Calculated properties

Experiment gives BaSiF6 (R-3m) a volume of 13.08 Å³/atom (diffraction). Calculations on BaSiF₆ in R3̄m with r2SCAN+SOC yield a volume of 13.1 Å³ per atom.
Calculations on RuNi₂Cu in P6̄m2 (-0.5% biaxial strain in the (11-20) plane) with r2SCAN yield a volume of 11.6 Å³ per atom.
Calculations on NaCaLaBr₆ in P3 (-2.25% biaxial strain in the (11-20) plane) with PET-OMat-S (machine-learned potential) yield a volume of 28.3 Å³ per atom.
Experimentally, unstrained VIr (Cmmm) has a volume of 13.67 Å³/atom (diffraction). Calculations on alpha-VIr in Cmmm (-0.5% uniaxial strain along [100]) with r2SCAN yield a volume of 13.6 Å³ per atom.